Computed values

1. O3-type potassium chromite: r2SCAN (remark: not the ground state; without LO-TO splitting) highest optical phonon frequency at Γ 561 1/cm
2. ordered In0.5Al0.5P (P3m1): PBE average volume per atom 23.5 A^3/atom
3. PbSnSeTe (R3m), at 2 GPa: PBE lowest optical phonon frequency at Γ (imaginary shown as negative) 34.01 1/cm
4. TiCl4 (P2/c), on the lattice of ZrCl4: PBE+D3(BJ) (remark: doubtful) reciprocal of the direction-averaged inverse hole effective mass 3.237 m0
5. ordered Sn0.2Si0.8C (R3m), +3% biaxial strain in the (0001) plane: PBE unit cell dimension a 3.290 Å, unit-cell parameter c 39.15 Å, D_calc 3.952 g cm⁻³, average nearest-neighbor distance 1.920 Å, shortest C nearest-neighbour distance 1.858 Å, longest C bond length in the first coordination shell 2.093 Å
6. palladium monosilicide (Pmmn): r2SCAN average volume per atom 14.2 A^3/atom; vs experiment: PdSi (Pnma): volume = 14.65 Å³/atom (diffraction)
7. MgZn3O4 (Pm): r2SCAN+rVV10 (remark: doubtful: it includes the strain energy of another functional's geometry) ΔE relative to the Cc configuration -0.193 meV per atom
8. Hf3Ta2Se8Te2 (P3m1): PBE (remark: doubtful: it includes the strain energy of another functional's geometry) formation enthalpy -0.98 eV/atom
9. orthorhombic perovskite potassium niobate: PBE (remark: without LO-TO splitting) highest optical phonon frequency at Γ 605 1/cm; vs experiment: highest zone-centre phonon = 602 cm⁻¹ (orthorhombic perovskite, ceramic, 300 K, Raman scattering)
10. Hf3SSe5 (R3), +1% biaxial strain in the (0001) plane: optB88-vdW computed electronic band gap 0.73 eV
11. ordered Ta0.25Nb0.75P (R-3m): MACE-MPA-0 (machine-learned potential) K_0 155 GPa
12. Li2NiMn3O8 (R-3m), +1% biaxial strain in the (0001) plane, other dimensions held: r2SCAN (remark: not the ground state; doubtful: it includes the strain energy of another functional's geometry) energy difference ΔE with respect to the unstrained lattice 7.088 meV per atom